DFT-LDA gives HfSSe (P2₁/m) a G_Hill of 32.03 GPa, a VRH Young's modulus of 77.74 GPa and a Poisson's ratio (Voigt–Reuss–Hill average) of 0.213.
DFT-LDA predicts that Cd₆S₃Se₂Te (Cm) (-1% uniaxial strain along [100]) has a calculated smallest direct gap of 0.265 eV.
GGA-PBEsol predicts that wurtzite cadmium(II) sulfide (P6₃mc) (-2.4% biaxial strain in the (11-20) plane) has a mean atomic volume of 24.3 A^3/atom. Measurements on unstrained CdS (P63mc) find a volume of 25.12 Å³/atom (diffraction).
WC gives B2 FeRh (Pm-3m) an elastic stiffness constant C11 of 290.9 GPa, an elastic stiffness constant C12 of 187.0 GPa, an elastic stiffness constant C44 of 122.0 GPa, a Poisson's ratio (Voigt–Reuss–Hill average) of 0.327, a speed of sound (longitudinal, polycrystalline) of 5.812 km/s and a v_t (polycrystal) of 2.946 km/s.
GGA-PBE predicts that Fe2Co2PtNi (P4mm) has a lattice parameter along the a axis of 2.869 Å, a cell parameter along the c axis of 8.837 Å, a D_calc of 11.04 g/cm^3, a mean nearest-neighbor separation of 2.456 Å, a minimum distance from Ni to its nearest neighbors of 2.400 Å and a longest Ni–X distance (X = first-shell neighbor) of 2.869 Å.
GGA-PBEsol predicts that Au4Ga4Se6TeS (Amm2) (remark: doubtful: it includes the strain energy of another functional's geometry) has a formation energy per atom of -0.13 eV/atom.
GGA-PBE predicts that Pb₂SSe (P2₁/m) (-1.2% uniaxial strain along [001]) has a mean atomic volume of 28.4 A^3/atom.
GGA-PBEsol predicts that ScInN₂ (P4/mmm) (-0.75% uniaxial strain along [001]) has a lattice parameter along the a axis of 3.220 Å, a cell parameter along the c axis of 4.566 Å, a D_calc of 6.586 g/cm^3, a mean nearest-neighbor separation of 2.277 Å, a minimum distance from In to its nearest neighbors of 2.277 Å and a longest In–X distance (X = first-shell neighbor) of 2.283 Å.
GGA-PBEsol predicts that CdB₄Sn (Pmmm) has a DOS within ~0.2 eV of E_F of 0.249 states/eV per atom.
r2SCAN meta-GGA gives ThP (thorium monophosphide) (Pm-3m) a DOS within ~0.2 eV of E_F of 0.736 states/eV per atom and a mean Fermi velocity ⟨v_F⟩ of 5.158 10⁵ m/s.
GGA-PBE gives c-zirconium oxide an electron effective mass m* of 0.82 m₀.
EAM (force field) predicts that CoPt₂Ni (Pmmm) (-4.5% biaxial strain in the (001) plane) has a mean atomic volume of 12.3 A^3/atom.
GGA-PBEsol gives α2-Ti₃Ga (+0.75% uniaxial strain along [11-20]) a lowest Γ-point phonon frequency excluding acoustic modes (imaginary reported as negative) of 131.4 cm-1.
GGA-PBEsol predicts that Rb₂AuCuO₂ (C2/m) (on the lattice of Cs2AuCuO2) (remark: without LO-TO splitting) has a top zone-centre optical mode of 596 cm-1.
HSE06@PBE predicts that AlBNP (P-6m2) (+2% uniaxial strain along [11-20]) has a calculated smallest direct gap of 0.871 eV.
DFT-LDA gives ZrS₂ (zirconium(IV) sulfide) (P2₁/c) an E − E(P42/nmc) of -178.8 meV per atom.
GGA-PBEsol predicts that an atomically thin sheet of MoSe₂ (molybdenum(IV) selenide) has an EA of 3.79 eV.
rVV10 gives Mo3CrS4Se4 (P3m1) (+0.8% uniaxial strain along [11-20]) a lattice parameter along the a axis of 3.260 Å, a cell parameter along the c axis of 25.36 Å, a D_calc of 5.549 g/cm^3, a mean nearest-neighbor separation of 2.463 Å, a minimum distance from Mo to its nearest neighbors of 2.434 Å and a longest Mo–X distance (X = first-shell neighbor) of 2.562 Å.
GGA-PBEsol gives Zn₃HgTe₄ (P-43m) (P-43m order) a calculated electronic band gap of 0.64 eV.
GGA-PBEsol gives Co4B3 (C2/c) (at 5 GPa) a longest Co–X distance (X = first-shell neighbor) of 2.225 Å and a volume strain ε_V of -1.688 %.
PBE+D3(BJ) predicts that BiSb₃SeTe₅ (R3m) has a formation energy per atom of -0.17 eV/atom.
GGA-PBEsol gives Cs₂AgGaCl₆ (P4/mmm) a formation energy per atom of -1.39 eV/atom.
DFT-LDA predicts that MgHgI4 (P-4m2) (remark: doubtful: it includes the strain energy of another functional's geometry) has a formation energy per atom of -0.95 eV/atom.
GGA-PBEsol gives an atomically thin sheet of Ga₄TeSeS₂ (+2% biaxial strain in its plane) an electron effective mass m* of 0.19 m₀.